Calculated properties

CaCdSn (P-62m) | DFT-PBEsol | mass density 5.852 g/cc | mean nearest-neighbour distance 3.016 Å | a-axis lattice constant 7.576 Å | c lattice constant 4.644 Å | mean bond length between the Sn site and its 9 nearest neighbours 3.107 Å [expt.: a = 7.627, c = 4.7 Å (single crystal, powder XRD)]
C2TaTi (P4/mmm) | DFT-PBE | mass density 9.789 g/cc | mean nearest-neighbour distance 2.200 Å | a-axis lattice constant 3.122 Å | c lattice constant 4.399 Å | mean bond length between the Ti site and its 6 nearest neighbours 2.205 Å
S4WZr (P2221) | DFT-PBE | mass density 4.053 g/cc | mean nearest-neighbour distance 2.317 Å
Ga5P4As (Imm2) | DFT-PBE | mass density 4.251 g/cc | mean nearest-neighbour distance 2.391 Å | a-axis lattice constant 3.928 Å | unit-cell edge length b 19.63 Å | c lattice constant 5.547 Å | mean bond length between the Ga site and its 4 nearest neighbours 2.404 Å
Ti4Hf4CN7 (Amm2) | DFT-PBEsol | mass density 9.953 g/cc | mean nearest-neighbour distance 2.157 Å | a-axis lattice constant 4.389 Å | unit-cell edge length b 8.786 Å | c lattice constant 8.787 Å | mean bond length between the Hf site and its 6 nearest neighbours 2.204 Å
ScGaP2 (R-3m) | DFT-PBEsol | mass density 4.187 g/cc | mean nearest-neighbour distance 2.575 Å | a-axis lattice constant 3.648 Å | c lattice constant 18.23 Å | mean bond length between the P site and its 6 nearest neighbours 2.598 Å
Al5Co2MnNiPt (Pm) | DFT-PBEsol | mass density 7.713 g/cc | mean nearest-neighbour distance 2.471 Å | a-axis lattice constant 6.434 Å | unit-cell edge length b 2.860 Å | mean first-shell distance ⟨R⟩ for the Al site 2.639 Å
Si4Ti3V (Pm) | DFT (r2SCAN) | mass density 4.453 g/cc | mean nearest-neighbour distance 2.455 Å | a-axis lattice constant 4.940 Å | unit-cell edge length b 3.623 Å | c lattice constant 6.394 Å | lattice angle β of the conventional cell 90.70 deg